DFT results

Compound & Symmetry & Method & Remark & Formation energy [eV/atom] & measured \\
\hline
K$_{9}$NTe$_{3}$ & Pm-3m, #221 & DFT (PBEsol) & - & -0.56 & - \\
Ca$_{3}$Zn$_{2}$As$_{4}$ & C2/m, #12 & r²SCAN+SOC & doubtful: it includes the strain energy of another functional's geometry & -1.00 & - \\
PtPdSi & P4/nmm, #129 & PET-OMAD-S (machine-learned potential) & - & -0.70 & - \\
Hf4ZrCo5 & P4/mmm & MS-B86bl & doubtful: it includes the strain energy of another functional's geometry & -0.48 & - \\
ZrSnPt2Se8 & C2/m & rev-vdW-DF2 & - & -0.59 & - \\
Si4CGe3 & P3m1 & SevenNet-l3i5 (machine-learned potential) & - & 0.26 & - \\
TbYIn$_{2}$Al$_{4}$ & P4/mmm, #123 & DFT (r2SCAN) & - & -0.45 & - \\
Mn$_{3}$Cu$_{2}$IrSi$_{6}$ & C2/m, #12 & hybrid DFT (HSE06) & - & 0.30 & - \\
TiTaRe$_{4}$ & F-43m, #216 & WC & doubtful: it includes the strain energy of another functional's geometry & -0.11 & - \\
CuSiAsS & R3m, #160 & DFT (PBEsol) & - & -0.30 & - \\
NbMo$_{2}$Pt$_{2}$Al$_{6}$ & Cm, #8 & PET-OMat-S (machine-learned potential) & - & -0.36 & - \\
Sn$_{3}$SeS$_{3}$Te$_{2}$ & P3m1, #156 & vdW-DF3-opt2 & doubtful: it includes the strain energy of another functional's geometry & -0.29 & - \\
LaIr$_{2}$GaSi & I4mm, #107 & hybrid DFT (HSE06) & - & -1.08 & - \\
LiBaYICl5 & P1 & DFT (PBEsol) & - & -2.21 & - \\
ordered In$_{0.25}$Al$_{0.75}$As$_{0.25}$Sb$_{0.75}$ & P3m1, #156 & DFT (r2SCAN) & - & -0.30 & - \\
TiCo$_{2}$Al & P4/mmm, #123 & MACE-MPA-0 (machine-learned potential) & - & -0.55 & TiCo2Al (Fm-3m): formation enthalpy = -220 kJ/mol (powder, 298 K, high-temperature direct synthesis calorimetry) \\